{"compound": "TaZn3", "space_group": "P63/mmc", "system": "(10-10) surface, 11.9 Å film", "method": "r2SCAN+SOC", "calculated band gap Eg [eV]": 0.00}
{"compound": "4H-GaSe", "system": "freestanding sheet, 2-layer-thick film", "method": "HSE06@PBE", "calculated band gap Eg [eV]": 2.35, "experimental value": "GaSe (P63mc): band gap = 3.5 eV (film, 1 layer, 77 K, scanning tunnelling spectroscopy)"}
{"compound": "rhombohedral TaAl2NaO6", "space_group": "#148", "method": "GW (G₀W₀@HSE06)", "calculated band gap Eg [eV]": 7.22}
{"compound": "SrAgAl6", "space_group": "P4/mmm", "method": "HSE06", "calculated band gap Eg [eV]": 0.00}
{"compound": "Y2Pd6B", "space_group": "R-3m", "system": "(0001) surface, 9.3 Å film", "method": "mBEEF", "calculated band gap Eg [eV]": 0.00}
{"compound": "monoclinic Nb2Hf2CN3(110) surface", "space_group": "#10", "system": "d_slab = 10.7 Å", "method": "HISS", "calculated band gap Eg [eV]": 0.00}
{"compound": "tetragonal SrHN", "space_group": "#107", "method": "HSE06", "calculated band gap Eg [eV]": 3.00}
{"compound": "YAuSi", "space_group": "Pnma", "system": "(001) surface, 7.7 Å film", "method": "HSE06", "calculated band gap Eg [eV]": 0.00}
{"compound": "monoclinic Pd4Os2Ru", "space_group": "#12", "method": "HSE06", "calculated band gap Eg [eV]": 0.00}
{"compound": "trigonal MgCa2S3(10-10) surface", "space_group": "#164", "system": "d_slab = 10.1 Å", "method": "PBEsol+D3(BJ)", "calculated band gap Eg [eV]": 1.73}
{"compound": "triclinic Ru4Sb3AsS4", "space_group": "#1", "method": "HSE06", "calculated band gap Eg [eV]": 1.65}
{"compound": "orthorhombic TiLi2Cs2Se4", "space_group": "#21", "method": "LDA", "calculated band gap Eg [eV]": 1.88}
{"compound": "AlHf2N MAX phase(11-20) surface", "space_group": "#194", "system": "d_slab = 7.9 Å", "method": "HSEsol", "calculated band gap Eg [eV]": 0.00}
{"compound": "monoclinic Bi2Sn8As3P", "space_group": "#6", "method": "PBEsol", "calculated band gap Eg [eV]": 0.00}
{"compound": "orthorhombic WO2", "space_group": "#70", "method": "rev-vdW-DF2", "calculated band gap Eg [eV]": 0.00}
{"compound": "monoclinic Au6Pd2Hf(001) surface", "space_group": "#12", "system": "d_slab = 12.3 Å", "method": "TM", "calculated band gap Eg [eV]": 0.00}